First-principles data

HSE06 run on ordered Mg0.5Zn0.5Se in Pmc21 finished: calculated smallest direct gap = 2.942 eV, hole mass (harmonic mean over directions) = 0.440 m_e
LAK run on Ba2CdWO6 in I4/m finished: calculated smallest direct gap = 3.756 eV
RS-DDH run on Sr4TeSe3 in R-3m, on the lattice of Ba4TeSe3 finished: calculated smallest direct gap = 3.122 eV
HSE06 run on BaSrAgBi in F-43m, at 2 GPa finished: calculated smallest direct gap = 0.785 eV
SCAN run on Cu2Ga2Se3Te in C2, +3.6% shear strain between [100] and [010] finished: calculated smallest direct gap = 0.382 eV
HISS run on hexagonal LiO in P63/mmc finished: calculated smallest direct gap = 5.636 eV; vs lab value: optical gap = 3.0 eV (powder, 295 K, UV/Vis diffuse reflectance)
PBEsol run on Sr2CaO3 in P-3m1, +1% biaxial strain in the (0001) plane, other dimensions held finished: calculated smallest direct gap = 3.392 eV
DD-RSH-CAM run on C2FNO in P-1 finished: calculated smallest direct gap = 10.14 eV
rVV10 run on SO2 in P212121, +3% shear strain between [001] and [010] finished: calculated smallest direct gap = 2.790 eV
HSE06 run on ZrGeSiN4 in Imma finished: calculated smallest direct gap = 1.654 eV
vdW-DF3-opt1 run on NaIrS2 in R-3m finished: calculated smallest direct gap = 1.081 eV
r2SCANh run on GaAl2B2N5 in R3m finished: calculated smallest direct gap = 4.885 eV
RS-DDH run on RbKCaH4 in I4mm, +3.6% shear strain between [001] and [100] finished: calculated smallest direct gap = 6.003 eV
PBEsol run on ZnIn2S2Se2 in P1, at 2 GPa finished: calculated smallest direct gap = 1.127 eV
vdW-DF3-opt1 run on ScInN2 in Pmmn, -3% uniaxial strain along [001] finished: calculated smallest direct gap = 2.230 eV
HISS run on GeSi2C2Sn in I-4m2 (remark: doubtful) finished: calculated smallest direct gap = 0.586 eV